First-principles data

Formula & Space group & System & Theory & Remark & net spin moment [μB per atom] & measured \\
\hline
Ni7Pd2Pt2 & #12 & using the Co2Pt2Ni7 cell parameters & r2SCAN & - & 0.62 & - \\
MoFe8 & I4/mmm & - & PBEsol & - & 0.77 & - \\
C4H16Cl4FeN2 & #14 & - & r2SCAN+D3(BJ) & - & 0.15 & - \\
Fe5Si & #123 & - & AM05 & - & 1.84 & - \\
GdNi2P2 & I4/mmm & +1.6% uniaxial strain along [100], other dimensions held & EV93 & - & 1.38 & - \\
AgCo7 & #225 & - & r2SCAN+rVV10 & - & 1.64 & - \\
Cr2N5Nb2W & #44 & - & HSE12 & - & 0.47 & - \\
Ag4CoNi2Pt & #107 & - & optB88-vdW & - & 0.30 & - \\
MoMnFeZn & F-43m & - & PBEsol & - & 0.22 & - \\
CaNi5 & #191 & using the GdNi5 cell parameters & r2SCAN & - & 0.42 & - \\
GdGaO3 & Pm-3m & - & LDA & - & 1.40 & - \\
Cr2GeN & P63/mmc & on the lattice of Ti2GeN & v2-sregTM & - & 1.24 & - \\
Fe4NiGa2 & R-3m & +1.5% biaxial strain in the (0001) plane & optB88-vdW & - & 1.19 & - \\
Ga2U & #191 & - & PBEsol & doubtful: the cell's symmetry or starting geometry may have kept it from a lower structure & 0.68 & saturation moment per atom = 1.023 μB (4.2 K, saturation magnetization along the easy a axis) \\
L10 FeNi & #123 & +1.2% uniaxial deformation along [001] & PBEsol & - & 1.59 & unstrained FeNi (alloy, Fm-3m): saturation moment per atom = 1.64 μB (magnetic induction) \\
CuO8P2Zn2 & #2 & under biaxial strain of -3.6% in the (100) plane & PBEsol & - & 0.08 & - \\
CrN5VW3 & #160 & external pressure of 4.5 GPa & HSE06 & not the ground state & 0.49 & - \\
Co2CrNPd & #123 & - & r2SCAN & - & 1.26 & - \\
OSnTi3 & #221 & - & optB88-vdW & - & 0.43 & - \\
GeN2V3 & #194 & using the Ti3GeN2 cell parameters & SOGGA11 & - & 0.01 & - \\
Cl5MnSc & #15 & UUDD spin arrangement & PBEsol+U & - & 0.00 & - \\
FeGaMnV & #216 & - & MS-B86bl & doubtful & 0.25 & FeGaMnV (alloy, disordered L2_1-type Heusler, Fe/Mn mixed 50:50, Fm-3m): saturation moment per atom = 0.23 μB (5 K, isothermal magnetization) \\
IrU & #14 & - & LDA & - & 0.42 & saturation moment per atom = 0.25 μB (2 K, magnetisation along the easy axis) \\
CuF4Ge & #15 & external pressure of 9 GPa & AM05 & - & 0.17 & - \\